DFT results

r2SCAN meta-GGA run on CdHg2MnS4 [Cm] (remark: not the ground state) finished: formation energy per atom = -0.59 eV per atom
vdW-DF-cx run on Cs3AuC4N4 [R3c] finished: directional harmonic mean hole mass ⟨1/mh*⟩⁻¹ = 3.089 m0
r²SCAN+rVV10 run on Y4FeRuNi2 [I4/mmm], biaxial ε∥ = -2.25%, (110) plane finished: density of states within about 0.2 eV of the Fermi energy = 0.380 states/eV per atom, strain energy Es = 12.77 meV/atom, average in-plane stress (tensile positive) = -4.981 GPa
HSE06 hybrid DFT run on inverse perovskite La3InO, at 1 GPa finished: lowest zone-center optical phonon frequency (negative if imaginary) = 90.20 cm^-1
DFT (PBEsol) run on Sc2ZrZn [P4/mmm] finished: formation energy per atom = -0.20 eV per atom
r2SCAN meta-GGA run on TiCrNiAl [F-43m], uniaxial strain ε = +1.2% along [001] finished: volume = 14.0 Å3/atom
HSE06 hybrid DFT run on MgLuCu2 [Fm-3m] finished: lowest zone-center optical phonon frequency (negative if imaginary) = 84.75 cm^-1
DFT (PBEsol) run on SrAgI2Br [C2] finished: volume = 34.6 Å3/atom
HSE03 run on Ba3PbSn2O9 [P-3m1] finished: computed minimum direct band gap = 1.438 eV
r2SCAN meta-GGA run on LuZnGa2 [P4/mmm] finished: ρλ perpendicular to the c-axis = 14.28 10⁻¹⁶ Ω m², out-of-plane (c-axis) ρλ product = 12.36 10⁻¹⁶ Ω m²
DFT-LDA run on Pt3Zn2Al [Cmmm] finished: density of states within about 0.2 eV of the Fermi energy = 0.272 states/eV per atom
AM05 run on Sr3S2Se [P-3m1], in the unit cell of Ba3S2Se finished: computed minimum direct band gap = 2.533 eV
HSE06 hybrid DFT run on InSn2Te3 [P-3m1] finished: density of states within about 0.2 eV of the Fermi energy = 0.301 states/eV per atom
r2SCAN meta-GGA run on RbK2NaI4 [P2/m] (remark: without LO-TO splitting) finished: highest Γ-point phonon frequency = 131 cm^-1
TASK run on wurtzite InP finished: computed energy gap = 1.84 eV [lab value: InP (P63mc): band gap 1.42 eV (nanostructure, 300 K, photoluminescence)]
HSE06 hybrid DFT run on Ni3Zn3Si [R-3m] finished: C44 = 44.24 GPa, VRH Poisson's ratio = 0.360, longitudinal acoustic velocity (polycrystalline average) = 5.218 km s⁻¹, polycrystalline shear wave velocity = 2.443 km s⁻¹, elastic Debye temperature θD = 350.1 K